Simulation summary

* rhombohedral CdHg4S5 [R3m, no. 160]: PBEsol volume per atom 25 Å3/atom
* rhombohedral RuFe3Si4 [R3, no. 146]: PET-OMat-S (machine-learned potential) lowest zone-centre optic mode frequency (negative when imaginary) 182.3 cm^-1
* SnGeS2 [Cmc21]: vdW-DF-cx (remark: without LO-TO splitting) highest-frequency Γ mode without LO–TO splitting 295 cm^-1
* monoclinic Pb2ZrSnO6 [Cm, no. 8]: MACE-MPA-0 (machine-learned potential) (remark: without LO-TO splitting) highest-frequency Γ mode without LO–TO splitting 698 cm^-1
* monoclinic Ta4WTiC6 [C2/m, no. 12], +2.4% isotropic strain within the (100) plane: PET-MAD-S 1.6 (machine-learned potential) energy difference ΔE with respect to the unstrained lattice 15.55 meV atom⁻¹, mean biaxial stress (tension positive) 9.579 GPa
* rhombohedral Sr3MgSi8 [R32, no. 155]: r2SCAN formation energy per atom -0.3 eV per atom
* monoclinic SiC [Cm, no. 8]: AM05 electronic DOS in a window of about ±0.2 eV centered on the Fermi energy 0.177 states/eV per atom
* rhombohedral TiCr3O6 [R3, no. 146]: LDA (remark: doubtful: it includes the strain energy of another functional's geometry) formation energy per atom -2.5 eV per atom
* rhombohedral Si2GeSn [R3m, no. 160], ε_[11-20] = -0.5%, uniaxial: PBEsol electronic DOS in a window of about ±0.2 eV centered on the Fermi energy 0.065 states/eV per atom, energy difference ΔE with respect to the unstrained lattice 0.209 meV atom⁻¹, uniaxial stress σ (positive in tension) -0.492 GPa
* marcasite FeS2 [Pnnm, no. 58]: HSE06 calculated direct gap E_g,dir 2.757 eV
* monoclinic V2SeS [C2/m, no. 12]: LDA electronic DOS in a window of about ±0.2 eV centered on the Fermi energy 0.967 states/eV per atom
* TaWCo6 [P-6m2], +0.75% biaxial strain in the (0001) plane: LDA volume per atom 11 Å3/atom
* C49 HfSi2: r2SCAN volume per atom 16 Å3/atom; vs experiment: volume = 16.23 Å³/atom (diffraction)
* orthorhombic PbBr2 [Cmce, no. 64], +0.5% isotropic strain within the (001) plane: LDA (remark: without LO-TO splitting) highest-frequency Γ mode without LO–TO splitting 153 cm^-1
* ScSr2VO6 [P4/mmm]: LDA+U electronic DOS in a window of about ±0.2 eV centered on the Fermi energy 0.095 states/eV per atom
* monoclinic InGa5P3As3 [Pm, no. 6], ε_[001] = +1%, uniaxial: GFN1-xTB (tight binding) volume per atom 24 Å3/atom